{"compound": "SrN", "space_group": "C2/m", "method": "DFT (PBEsol)", "DOS within ~0.2 eV of EF [states/eV per atom]": 0.524}
{"compound": "Hf5Au3", "space_group": "P4/mmm", "system": "+4.5% shear strain between [110] and [001]", "method": "BEEF-vdW", "calculated electronic band gap [eV]": 0.00}
{"compound": "Pt3NiTe8", "space_group": "R-3m", "method": "r2SCAN+rVV10", "calculated electronic band gap [eV]": 0.00}
{"compound": "orthorhombic I", "space_group": "Cmce", "expt.": "band gap = 1.3 eV", "method": "rev-vdW-DF2", "calculated electronic band gap [eV]": 0.82}
{"compound": "CsCa2BiO5", "space_group": "Immm", "method": "DFT (r2SCAN)", "enthalpy of formation [eV atom⁻¹]": -2.11}
{"compound": "TiPd2NiGe2", "space_group": "P-4m2", "method": "SevenNet-l3i5 (machine-learned potential)", "enthalpy of formation [eV atom⁻¹]": -0.51}
{"compound": "post-perovskite MgGeO3", "space_group": "Cmcm", "system": "+0.5% biaxial strain in the (001) plane", "method": "DFT (PBEsol)", "effective mass of electrons [m_e]": 0.27}
{"compound": "Ge3Sn", "space_group": "Fm-3m", "method": "SevenNet-l3i5 (machine-learned potential)", "mean atomic volume [Å³ per atom]": 21.5}
{"compound": "Mo2FeB2", "space_group": "P4/mbm", "system": "+0.8% biaxial strain in the (110) plane", "method": "DFT (r2SCAN)", "R(589 nm) [%]": 56.60, "refractive index at a wavelength of 589 nm": 3.329, "optical constant k at λ = 589 nm": 3.456, "refractive index at a wavelength of 193 nm": 1.976, "optical constant k at λ = 193 nm": 2.583}
{"compound": "Nb3Ru4Ti", "space_group": "I4/mmm", "method": "DFT (PBEsol)", "mean atomic volume [Å³ per atom]": 15.2}
{"compound": "Ni7Ag", "space_group": "Fm-3m", "method": "DFT (PBEsol)", "calculated electronic band gap [eV]": 0.00}
{"compound": "Ta2Ru", "space_group": "C2/m", "system": "[100] axis strained uniaxially by +2.4%", "method": "PET-OMat-S (machine-learned potential)", "E(ε) − E(0) [meV per atom]": 5.534, "axial stress under uniaxial loading (tensile positive) [GPa]": 4.319}
{"compound": "LiLaTe2", "space_group": "R-3m", "method": "hybrid DFT (HSE06)", "remark": "without LO-TO splitting", "ω_max(Γ) [cm^-1]": 201}
{"compound": "Ta4CoAl3", "space_group": "Cm", "method": "DFT (PBEsol)", "net spin moment [μ_B/atom]": 0.07}
{"compound": "CsLiHgF6", "space_group": "P312", "method": "DFT (r2SCAN)", "unit-cell parameter a [Å]": 5.421, "unit-cell parameter c [Å]": 6.575, "ρ [g cm⁻³]": 4.509, "average nearest-neighbor distance [Å]": 2.128}
{"compound": "Sr3V2Se7", "space_group": "I4/mmm", "method": "DFT (PBEsol)", "DOS within ~0.4 eV of EF [states/eV per atom]": 0.586, "near-EF spin polarization [%]": 67.60, "maximum site-projected spin moment [μ_B]": 1.180}